First-principles data

| Formula | Space group | System | Theory | Calculated band gap [eV] | lab value |
|---|---|---|---|---|---|
| 2H-MoTe2 | P63/mmc | - | vdW-DF2 | 0.58 | band gap 1.0 eV (2H) |
| trigonal Hf$_{2}$ZrS$_{5}$Se | P3m1, trigonal | - | MN15-L | 0.88 | - |
| V2Fe3Ni3 | Pmmm | - | PBEsol+DMFT | 0.00 | - |
| pyrochlore In$_{2}$Si$_{2}$O$_{7}$ | - | +2% equibiaxial strain in (001) | r²SCAN | 2.35 | - |